rock-salt SrSe (space group Fm-3m), (100) surface
functional: r²SCAN+rVV10
surface energy: 0.5 J/m²

Hf6ON2 (space group P-31m)
functional: r²SCAN+rVV10
shear modulus: 113 GPa
Young's modulus: 284 GPa

KBiW2O8 (space group C2/c)
functional: r²SCAN
net moment: 0.0 μB per atom

Ba5SrMo4O18 (space group C2)
functional: HSE06
net moment: 0.0 μB per atom

V5Pt (space group C2/m)
functional: r²SCAN
density: 9.26 g/cm³
energy above competing phases: 50 meV/atom
cohesive energy: 5.16 eV/atom
states at Fermi level: 0.65 per eV per atom

Na3CoO3 (100) surface (space group P-1)
functional: r²SCAN+U
adsorption energy of NH3 on a metal or metalloid ion: -0.79 eV

Ga2Al3O8 (space group C2/m)
functional: PBEsol
volume: 10 Å³ per atom

NbMoB (111) surface (space group Cmcm)
functional: r²SCAN
surface energy: 3.0 J/m²

AgIn (001) surface (space group Pnma)
functional: RPBE
surface energy: 0.4 J/m²

MgZnO2 (space group Pna21)
functional: r²SCAN
hole self-trapping energy: 0.22 eV
depth of the self-trapped hole's level: 0.76 eV

Cu2InGaSe4 (space group I-4)
functional: the study of doping limits (r²SCAN, against HSE06's band edges)
n-type doping limit below the conduction-band bottom: 0.10 eV
p-type doping limit above the valence-band top: -0.19 eV

CuTaO3 (space group C2/m)
functional: HSE06
calculated band gap: 2.9 eV
observed: CuTaO3 (R-3c): band gap = 2.23 eV (powder, diffuse reflectance)

CuGe12Si16As3 (space group P1)
functional: the study of doping limits (r²SCAN, against HSE06's band edges)
n-type doping limit below the conduction-band bottom: 0.85 eV
p-type doping limit above the valence-band top: 0.36 eV

Mg2FeF6 (space group P42/mnm)
functional: r²SCAN+U
volume: 11 Å³ per atom

BaMg2Si2O7 (space group Cmcm)
functional: r²SCAN
net moment: 0.0 μB per atom

CaZn2Ga (210) surface (space group Pnma)
functional: r²SCAN
surface energy: 0.9 J/m²